Simulation summary

We ran rev-vdW-DF2 on Ba3SrZn2P2Sb2 (Pm) (on the lattice of Ba3SrZn2As2Sb2) and found that its calculated band gap is 0.46 eV. We ran DFT-LDA on TiTaCu2 (Pmmm) (on the lattice of TiTaAl2) and found that its density of states within about 0.2 eV of the Fermi level is 1.044 states/eV per atom and its mean Fermi velocity is 3.787 10⁵ m/s. When Ir2ZnSi (P4/mmm) is calculated with HISS+SOC (remark: doubtful), the mean Fermi velocity is 6.480 10⁵ m/s. When HfSi5Mo2Ru4 (I4/mmm) is calculated with r2SCAN+SOC, the energy of formation is -0.51 eV/atom. When ZnGa2GeN4 (Pmm2) (on the lattice of ZnGa2SnN4) is calculated with HSE06 hybrid DFT, the calculated smallest direct gap is 1.373 eV. Measurements on unstrained ZnGa2GeN4 (alloy, P63mc) find a band gap of 3.02 eV. We ran r2SCAN meta-GGA on GaAlN2 (P4/nmm) (+0.8% biaxial strain in the (001) plane) and found that its volume is 8.9 Å³/atom. We ran r2SCAN meta-GGA on LaTiTaO6 (P-31c) (+1% biaxial strain in the (0001) plane) and found that its lattice constant a is 5.269 Å, its lattice constant c is 10.22 Å, its density is 6.271 g/cm³, its mean distance to the nearest neighbour is 2.027 Å, its shortest distance from O to its first shell of neighbours is 1.970 Å and its longest distance from O to its first shell of neighbours is 1.988 Å. We ran DFT (PBEsol) on InGaBP3 (P3m1) and found that its elastic constant C33 is 218.8 GPa, its elastic constant C44 is 44.09 GPa, its Poisson's ratio (Hill average) is 0.278, its Vickers hardness (empirical estimate) is 6.907 GPa, its longitudinal speed of sound in a polycrystal is 5.913 km/s and its transverse speed of sound in a polycrystal is 3.280 km/s. We ran r2SCAN meta-GGA on Ti3ZnN2 (P6_3/mmc) and found that its volume is 11.9 Å³/atom. When Ni4Zn3Al (I4/mmm) (at 5 GPa) is calculated with r2SCAN meta-GGA, the change in volume is -2.713 %. When YCuRh2C (P4/mmm) is calculated with HSE06 hybrid DFT (remark: doubtful: it includes the strain energy of another functional's geometry), the energy of formation is -0.37 eV/atom. We ran HSE06 hybrid DFT on Nb2Al (I4/mmm) and found that its energy of formation is -0.22 eV/atom. We ran HSE06 hybrid DFT on YZrNi4Al2 (P-6m2) (on the lattice of ScZrNi4Al2) and found that its density of states within about 0.2 eV of the Fermi level is 0.572 states/eV per atom. When Rh3Sn (P6_3/mmc) is calculated with r2SCAN meta-GGA, the phonon-limited resistivity at 300 K is 32.0 μΩ cm. We ran GW (G0W0 from r2SCAN) on Sc3Al2N5 (R-3m) (+1% biaxial strain in the (0001) plane) and found that its calculated band gap is 1.66 eV. We ran HSE03 on InAlN2 (Pmc2_1) (-2.4% biaxial strain in the (010) plane, other dimensions held) and found that its calculated band gap is 2.51 eV. Measurements on Al0.5In0.5N (alloy, wurtzite, P63mc) find an optical gap of 2.56 eV (film, sputtered on sapphire, degenerate n-type 10^20-10^21 cm-3, Burstein-Moss shifted). We ran r2SCAN meta-GGA on NaO2Cl (C2/c) and found that its energy of formation is -0.72 eV/atom. Experimentally, it has a formation enthalpy of -307 kJ/mol (298.15 K). We ran BLYP on RbLi2VO4 (I-42m) (on the lattice of KLi2VO4) and found that its mean electronic relative permittivity is 3.267, its long-wavelength refractive index (mean over directions) is 1.808 and its birefringence (extraordinary less ordinary index) is 0.050. We ran SevenNet-l3i5 (machine-learned potential) on ZrPdGe2 (P4/nmm) and found that its volume is 17.6 Å³/atom. When NiSiO3 (R-3) (-0.75% uniaxial strain along [0001]) is calculated with DFT (PBEsol) (remark: without LO-TO splitting), the top optical phonon is 757 cm-1. When Lu4CS2 (Cmmm) is calculated with MS-B86bl, the density of states within about 0.2 eV of the Fermi level is 0.378 states/eV per atom. We ran HSE06 hybrid DFT on Sb4SSe5 (C2/m) (remark: doubtful: it includes the strain energy of another functional's geometry) and found that its energy of formation is -0.18 eV/atom. We ran HSE06 hybrid DFT on NbB4 (P6_3/mmc) (remark: doubtful: it includes the strain energy of another functional's geometry) and found that its energy of formation is -0.25 eV/atom. When In3Al2AsSb4 (R3m) is calculated with PET-OMat-S (machine-learned potential), the energy of formation is -0.14 eV/atom. When C54 TiSi2 (Fddd) is calculated with HSE06 hybrid DFT, the volume is 13.9 Å³/atom. In experiments on it, the volume is 14.14 Å³/atom (diffraction). When HgO (P3_221) is calculated with PET-OMat-S+D3(BJ) (machine-learned potential), the mean lattice thermal conductivity at 300 K is 1.381 W/(m K), the lattice thermal conductivity across the c axis at 300 K is 1.189 W/(m K), the lattice thermal conductivity along the c axis at 300 K is 1.764 W/(m K) and the mean lattice thermal conductivity at 300 K with a single isotope of each element is 1.385 W/(m K). We ran TASK on rock salt AlN (-1.6% uniaxial strain along [111]) and found that its calculated band gap is 6.35 eV. Experimentally, unstrained AlN (P63mc) has a band gap of 5.9 eV. We ran MS1 on rock salt BeTe and found that its density of states within about 0.2 eV of the Fermi level is 0.298 states/eV per atom, its mean Fermi velocity is 7.262 10⁵ m/s and its energy relative to the zinc blende structure is 578.3 meV/atom. When β-GaSe (P6_3/mmc) is calculated with PBEsol+D3(BJ), the lowest optical phonon at the zone centre (negative if imaginary) is 25.65 cm⁻¹. We ran DFT-LDA on L10 TaIr and found that its volume is 15.3 Å³/atom. When TaIr (Pmma) is measured, the volume is 15.47 Å³/atom (diffraction). When SrAgCuSi2 (I-4m2) is calculated with r2SCAN meta-GGA, the resistivity times mean free path, ρλ (along c) is 11.04 10⁻¹⁶ Ω m². We ran PET-OMat-S (machine-learned potential) on M'-LuTaO4 (P2/c) and found that its volume is 12.6 Å³/atom. When it is measured, the volume is 11.92 Å³/atom (diffraction).